* Pb₂Th₃O₈ (lead thorium oxide) (I4/mmm), compare: mixture: GGA-PBEsol PBEsol equilibrium volume 16.12 Å3/atom, E_f (PBEsol) -3.064 eV atom⁻¹
* KCoO2 (P4/nmm): r2SCAN+U (remark: the magnetic order is undecided) highest magnetic moment on any atom 2.68 μB, μ_0M_s 0.00 T
* cubic BaFeO3 (Pm-3m): GGA-PBE V/N 12.3 Å3/atom; vs lab value: BaFeO3 (R3m): volume 13.08 Å³/atom (293 K, diffraction)
* PtGaI₇ (platinum gallium iodide) (Cm): r2SCAN+D4 net magnetization 0.00 μB/atom
* SrBi₂ intermetallic (Cmcm): r2SCAN meta-GGA crystal density 8.20 g/cm3, decomposition energy (negative if stable) 8 meV/atom, E_coh per atom 2.82 eV atom⁻¹, Fermi-level density of states 0.29 per eV per atom
* NaYZnF₆ (sodium yttrium zinc fluoride) (R3): GGA-PBE calculated band-gap energy 5.60 eV
* CoMn₂F₆ (cobalt manganese fluoride) (C2/m): PBE+U ΔE_f -2.78 eV atom⁻¹
* Ni20Al3B6 (Fm-3m): r2SCAN meta-GGA crystal density 7.84 g/cm3, decomposition energy (negative if stable) -18 meV/atom, E_coh per atom 5.26 eV atom⁻¹, Fermi-level density of states 0.44 per eV per atom
* Mn3Zn3SiAs2 (Amm2): r2SCAN meta-GGA ΔE_f -0.06 eV atom⁻¹
* PbP₂O₆ (P3̄1m): HSEsol ΔE_f -2.00 eV atom⁻¹
* rhombohedral AlSmO₃: GGA-PBE shear modulus of elasticity 119 GPa, tensile modulus 294 GPa; vs lab value: AlSmO3 (perovskite, Pnma): shear modulus 123 GPa (isotropic aggregate)
* InMn₂SbTe (I4mm): r2SCAN meta-GGA calculated direct band gap 1.00 eV